PdSb2 (palladium diantimonide) (Pnnm); r²SCAN (remark: metallic, and in good metals electrons carry most of the heat); carrier thermal conductivity at room temperature according to the Wiedemann–Franz law: 40 W/mK; B/G ratio: 2.68; longitudinal wave speed c_L: 4.15 km s⁻¹; transverse speed of sound: 2.07 km s⁻¹; v_m: 2.33 km s⁻¹; Debye temperature: 240 K; glass limit of κ_lat: 0.56 W/mK
LiRhS2 (P-3m1); r²SCAN; electron effective mass in the ab plane: 0.55 mₑ; electron effective mass along c: 0.88 mₑ
La10Ge4N3 (I4/mmm); r²SCAN; Im ε_inter at ħω = 3 eV: 13; Im ε_inter at ħω = 5 eV: 7.8
Ti4WIn3 (P4/mmm); r²SCAN; theoretical E_gap with SO coupling: 0.00 eV
C6H14N4O6 (P2_1/c); r2SCAN+rVV10; d_NN(H–N): 1.01 Å; d_NN(H–O): 1.07 Å; d_NN(C–H): 1.09 Å; d_NN(C–O): 1.22 Å
CrF11NaZr2 (C2/m); r2SCAN+U shifted to the HSE06 gap; optical absorption edge at 1 μm⁻¹ (direct transitions only): 3.91 eV; theoretical blueshift of the absorption onset from the bandgap: 0.55 eV; optical absorption edge at 10 μm⁻¹ (direct transitions only): 5.67 eV; direct contribution to the absorption coefficient at 589 nm: 0.00 per μm; photovoltaic efficiency limit of a 0.5 μm film from direct optical transitions: 0.1 %
F6Rb2TlY (P2_1/c); r²SCAN; volume: 20.7 Å3/atom
KCuF3 (potassium trifluorocuprate(II)) (P4/mbm); r²SCAN; density of states effective mass for electrons: 7.8 mₑ; effective DOS N_c (T = 300 K): 5.5e+20 cm⁻³; energy difference from the first conduction band to the next with the same spin: 0.00 eV; valence-band hole effective mass: 2.9 mₑ; DOS effective mass m*_DOS (holes): 9.0 mₑ; 300 K effective density of valence-band states N_V: 6.8e+20 cm⁻³
Ag2Cs3F9Pd (P-3m1); r²SCAN; Bader partial charge averaged over Cs sites: 0.92 e; Bader partial charge averaged over Ag sites: 0.98 e; Bader partial charge averaged over Pd sites: 1.61 e; Bader partial charge averaged over F sites: -0.70 e
Al2Cu3Zn (P4/mmm); r²SCAN; modulus of rigidity (G): 50.5 GPa; elastic modulus: 135 GPa; Poisson ratio (ν): 0.34; calculated density: 6.75 g/cc; bulk modulus: 137 GPa; universal elastic anisotropy index: 6.2
BaAl2O4 (P6322); r²SCAN; band-gap shift per unit pressure: 31.2 meV/GPa; theoretical volumetric deformation potential of the energy gap: -2.93 eV; theoretical V(∂E_g^dir/∂V): -3.70 eV; bulk modulus: 93.7 GPa
Ge2In3PdSc3 (P-62m); r²SCAN; C11: 126 GPa; C12: 85.8 GPa; C13: 64.0 GPa; C33: 144 GPa; C44: 58.8 GPa
Cu2GeMg2 (C2/c); r²SCAN; ħω_p: 4.94 eV; RMS Fermi velocity: 7.82 ×10⁵ m/s; electrical resistivity times electron MFP: 16.6 ×10⁻¹⁶ Ω m²; plasma frequency along the direction where it is lowest: 3.87 eV; largest intraband plasma frequency: 5.56 eV; ρλ product along the best axis: 13.1 ×10⁻¹⁶ Ω m²
GaMn3Rh4 (I4/mmm); r²SCAN; Ga 4p electron count per atom (filled states): 2.3; E_F-referenced center of mass of the occupied Ga 4p partial DOS: -3.87 eV
hexagonal boron nitride; r2SCAN+rVV10 shifted to the HSE06 gap; refractive index n (λ → ∞): 1.93; ion-clamped dielectric constant: 3.73; n at 589 nm: 1.97; optical birefringence (λ → ∞): 0.349; birefringence Δn at 589 nm: 0.376; Abbe value: 36; vs experimental value: refractive index 1.952 (3-coordinated, at 589 nm, mean over crystal directions), electronic permittivity 4.95 (hexagonal, in the basal plane), size of the birefringence 0.9 (hexagonal layered (hBN), single crystal, at 250 nm, optically negative, imaging spectroscopic ellipsometry)
HoB6O9(OH)3 (R3c); r²SCAN (remark: 4f levels left out); ΔE_hull: 0.0 meV/atom; calculated density: 3.39 g/cc
CuLaPtSn2 (P2_1/m); r²SCAN; d_NN(Cu–Sn): 2.60 Å; d_NN(Pt–Sn): 2.65 Å; d_NN(La–Cu): 3.28 Å
Cl3Pm2 (C2/m); r2SCAN+rVV10; volume: 27.8 Å3/atom
RuRh (P-6m2); r²SCAN; theoretical E_g: 0.00 eV
CuLiO6P2 (C2/c); r²SCAN; average Bader volume per Li atom: 3.1 Å³; average Bader volume per Cu atom: 14.3 Å³; average Bader volume per P atom: 2.9 Å³; average Bader volume per O atom: 16.1 Å³
Mn(BH4)2 (manganese(II) borohydride) (I4_1/acd); r²SCAN; density of states effective mass for electrons: 12 mₑ; effective DOS N_c (T = 300 K): 1.1e+21 cm⁻³; energy difference from the first conduction band to the next with the same spin: 0.00 eV; valence-band hole effective mass: 4.7 mₑ; DOS effective mass m*_DOS (holes): 6.3 mₑ; 300 K effective density of valence-band states N_V: 3.9e+20 cm⁻³
La2Rh (Cmcm); r²SCAN; bare intraband plasma frequency ħω_p: 3.46 eV; lowest unscreened intraband plasma energy over electric-field directions: 2.97 eV; lowest plasmon excitation energy: 10.87 eV; plasmonic quality factor −ε_1/ε_2 at 633 nm: 0.31; solar absorptance of an opaque sample: 40 %; visible light transmittance of a 10 nm film: 30 %
Ge2Pt2Sr3 (Immm); r²SCAN; real relative permittivity (n² − k²) at 633 nm: -0.18; imaginary relative permittivity (2nk) at 633 nm: 13
AuGeS (Pmn21); r²SCAN; d_NN(Ge–S): 2.29 Å; d_NN(Au–Ge): 2.53 Å